Computed values

WC run on B2 CoGa finished: density of states within about 0.2 eV of the Fermi energy = 0.630 states/eV per atom, Fermi-surface average of vF = 2.505 10⁵ m/s
r2SCAN meta-GGA run on Sr3HfTiO7 [I4mm], -1% biaxial strain in the (110) plane finished: ε⊥ (normal to the (110) plane) = 0.692 %
DFT (PBE) run on orthorhombic TiTaAl₆ [Cmmm, No. 65], ε_biax = +3% in the (001) plane, all other strains zero finished: density of states within about 0.2 eV of the Fermi energy = 0.294 states/eV per atom
DFT (PBE) run on monoclinic Al₄P₃As [Cm, No. 8] (remark: doubtful) finished: conduction-band effective mass = 0.33 m0
DFT (PBEsol) run on tetragonal InTaO₄ [P4̄m2, No. 115] (remark: without LO-TO splitting) finished: maximum zone-center phonon frequency (no LO-TO splitting) = 677 cm⁻¹; vs experiment: InTaO4 (P2/c): highest zone-centre phonon 829 cm⁻¹ (powder, Raman scattering)
r2SCAN meta-GGA run on Nb4TiN5 [I4/mmm], +1% biaxial strain in the (100) plane finished: c-axis length = 22.38 Å, ρ_calc = 7.644 g/cm³, avg. NN distance rNN = 2.156 Å, d_min(N–first shell) = 2.062 Å, longest center-to-vertex distance in the N coordination polyhedron = 2.307 Å, ε⊥ (normal to the (100) plane) = -0.797 %
DFT (PBE) run on orthorhombic InGa₃P₃As [Amm2, No. 38] finished: volume = 23 Å^3/atom
r2SCAN meta-GGA run on orthorhombic W₃Re [Immm, No. 71], uniaxially strained by +1.6% along [010] finished: longest center-to-vertex distance in the W coordination polyhedron = 2.756 Å, mean lateral strain ε_lat = -0.446 %